Computed values

Compound & Symmetry & System & Method & Remark & Result & experiment \\
\hline
HfHo$_{2}$MgO$_{6}$ & P2$_{1}$/c, monoclinic & - & r²SCAN & 4f moments left out & magnetization M 0.00 μB per atom & - \\
Be$_{8}$Cu$_{3}$Zn & R3m, rhombohedral & (0001) surface plane & r²SCAN & - & surface energy per unit area 2.12 J/m² & - \\
BCa$_{3}$N$_{3}$ & P4/mmm, tetragonal & (110) surface plane & r²SCAN & - & IP 2.76 eV & - \\
Cs2SiAs2 & P42/mcm & - & r²SCAN+rVV10 & - & calculated density 4.21 g/cc; decomposition energy (negative if stable) 47 meV/atom; atomisation energy per atom 3.08 eV atom⁻¹ & - \\
B$_{2}$Co$_{5}$Zn & I4/mcm, tetragonal & - & r²SCAN & - & calculated density 8.22 g/cc; decomposition energy (negative if stable) 132 meV/atom; atomisation energy per atom 4.71 eV atom⁻¹; electronic DOS g(E$_{F}$) 0.85 per eV per atom & - \\
FeGa$_{6}$Ru & Cmmm, orthorhombic & - & r²SCAN & - & magnetization M 0.00 μB per atom & - \\
Al$_{4}$CsLiSb$_{2}$Te$_{4}$ & C2, monoclinic & - & optB86b-vdW & - & magnetization M 0.00 μB per atom & - \\
S$_{4}$SiTh & I4$_{1}$/a, tetragonal & - & GGA-PBEsol & - & formation enthalpy -1.25 eV atom⁻¹ & - \\
LiZr2N3 & C2/m & - & DD-r²SCANH with spin-orbit coupling & - & minimum direct energy gap less the fundamental gap with the dielectric-dependent hybrid DD-r²SCANH 0.25 eV & - \\
LiORb & Pnma, orthorhombic & hydrogen interstitial & the study of a defect in DD-RSH-CAM (with r²SCAN's lattice and size correction) & - & DD-RSH-CAM defect formation energy of the +1 hydrogen interstitial at the valence band edge (relative to gaseous H$_{2}$) -3.29 eV & - \\
C$_{17}$Si$_{15}$ & P$\bar{4}$2m, tetragonal & - & r²SCAN & - & calculated bandgap energy 1.67 eV & - \\
Ir2GeSi & P21/c & - & r²SCAN & - & magnetization M 0.00 μB per atom & - \\
Pb2TeO5 & C2/c & - & r²SCAN+rVV10 & - & cell volume per atom 14.6 A^3/atom & volume 14.66 Å³/atom (diffraction) \\
Ag$_{16}$Cd$_{7}$I$_{2}$Mn$_{2}$S$_{6}$Sn$_{7}$Te$_{24}$ & Cm, monoclinic & - & r²SCAN+rVV10 & - & compression modulus 44 GPa & - \\
RhPdIn2 & Fm-3m & (110) surface & r²SCAN & on (110), next to Rh & r2SCAN E$_{act}$ for H$_{2}$_ads dissociation 0.02 eV; transition-state (TS) energy for H$_{2}$ splitting at the r2SCAN level -0.18 eV & - \\
KTi2Si4O12 & C2/m & - & r²SCAN & - & cell volume per atom 12.5 A^3/atom & - \\
MoS$_{12}$Ta$_{3}$W$_{2}$Y & P2$_{1}$/m, monoclinic & spin polarization neglected & r²SCAN+rVV10 & - & cell volume per atom 19.8 A^3/atom & - \\
ZrN (zirconium nitride) & P6$_{3}$/mmc, hexagonal & - & DFT-LDA & - & shear modulus 182 GPa; modulus of elasticity in tension 450 GPa & ZrN (cubic rocksalt, Fm-3m): shear modulus 157 GPa; ZrN (fcc, Fm-3m): Young's modulus 510 GPa \\
Al2Si7C7N2 & P3m1 & - & r²SCAN+rVV10 & - & cell volume per atom 10.3 A^3/atom & - \\
GeTe$_{2}$ (germanium ditelluride) & P4$_{2}$/nmc, tetragonal & spin polarization neglected & r²SCAN+D4 & - & calculated density 5.50 g/cc; electronic DOS g(E$_{F}$) 0.061 per eV per atom & - \\
CaSeO3 & P21/c & - & r²SCANh & - & magnetization M 0.00 μB per atom & - \\
F$_{6}$LiNaRbTl & P2$_{1}$/c, monoclinic & - & r²SCAN & - & shear modulus 17 GPa; modulus of elasticity in tension 43 GPa & - \\
Mg3Pd20Si6 & Fm-3m & (111) surface & the study of adsorption in HSE06 (starting from r²SCAN's structures) & - & HSE06 adsorption energy of H -0.40 eV & - \\
Al$_{4}$Cu$_{3}$Ni & R$\bar{3}$m, rhombohedral & hydrogen interstitial & r²SCAN & - & binding energy of a single interstitial H atom -0.92 eV; excess volume of the cell with one added H atom over the pristine cell 7.1 Å^3; M$_{tot}$(host cell + one H atom) − M$_{tot}$(host cell) 0.00 μB & - \\
CaMgTe$_{2}$ & R$\bar{3}$m, rhombohedral & - & r²SCAN & - & high-frequency dielectric constant ε$_{∞}$ (r2SCAN) 6.60 & - \\
Mg & P2/m & - & r²SCAN+rVV10 & - & cell volume per atom 24.5 A^3/atom & Mg (P63/mmc): volume 23.79 Å³/atom (diffraction) \\
SrNb2Se4 & Pbcn & - & r²SCAN+rVV10 & - & cell volume per atom 23.9 A^3/atom & - \\
Ba$_{5}$Sb$_{4}$Te$_{3}$ & P$\bar{3}$m1, trigonal & face: (0 0 1) & r²SCAN+rVV10 & - & E$_{surf}$ of the energetically most favourable (001) termination 0.73 J/m²; work function Φ of the (001) surface (lowest-energy termination) 4.98 eV & - \\
BaMoNb$_{2}$O$_{6}$ & Cmcm, orthorhombic & (001) surface plane & r²SCAN & - & IP 1.60 eV & - \\
galena (lead sulfide) & Fm$\bar{3}$m, cubic & - & HSE & - & calculated bandgap energy 0.83 eV & band gap 0.42 eV (NaCl type) \\
BaSi$_{2}$ (barium disilicide) & P6/mmm, hexagonal & - & r²SCAN+rVV10 & - & formation enthalpy -0.43 eV atom⁻¹ & BaSi2 (Pnma): formation enthalpy -140 kJ/mol, or -0.484 eV/atom (powder, Knudsen effusion vapour pressures) \\
Al$_{10}$Cu$_{3}$Fe$_{14}$Si & Pmm2, orthorhombic & - & r²SCAN & - & calculated density 6.02 g/cc; decomposition energy (negative if stable) 57 meV/atom; atomisation energy per atom 4.38 eV atom⁻¹; electronic DOS g(E$_{F}$) 0.43 per eV per atom & - \\